DFT results

Crystal  Space group  Theory  Volume per atom [Å3/atom]  observed
indium(III) bromide  C2/m  MACE-MPA-0 (a learned potential that was trained on PBE), at its own relaxed structure and not DFT's  37.8  volume 30.33 Å³/atom (diffraction)
Eu  Im-3m  B3LYP  50.2  -
RuO2  Pa-3  SCAN  9.5  RuO2 (P42/mnm): volume 10.45 Å³/atom (diffraction)
CsYCdSe3  Cmcm  hybrid DFT (HSE06)  32.3  volume 30.91 Å³/atom (153 K, diffraction)
thallium arsenic selenide  R3m  r2SCAN0  30.2  volume 28.50 Å³/atom (diffraction)
KInS2 (potassium indium sulfide)  C2/c  revPBE  30.9  volume 27.91 Å³/atom (diffraction)
chalcopyrite copper iron sulfide  -  vdW-DF-cx  17.3  volume 18.22 Å³/atom (diffraction)
stannite-type copper cobalt tin sulfide  -  HSEsol  19.2  volume 19.63 Å³/atom (diffraction)
molybdenum borocarbide  Cmcm  revTPSS  10.2  -
Ruddlesden–Popper Sr3Ti2O7  I4/mmm  vdW-DF3-opt2  12.9  volume 12.92 Å³/atom (diffraction)
orthorhombic dicobalt silicide  -  PBE+D3  10.3  volume 10.89 Å³/atom (diffraction)
NaBrO3  P213  DFT (r2SCAN)  14.8  volume 15.09 Å³/atom (diffraction)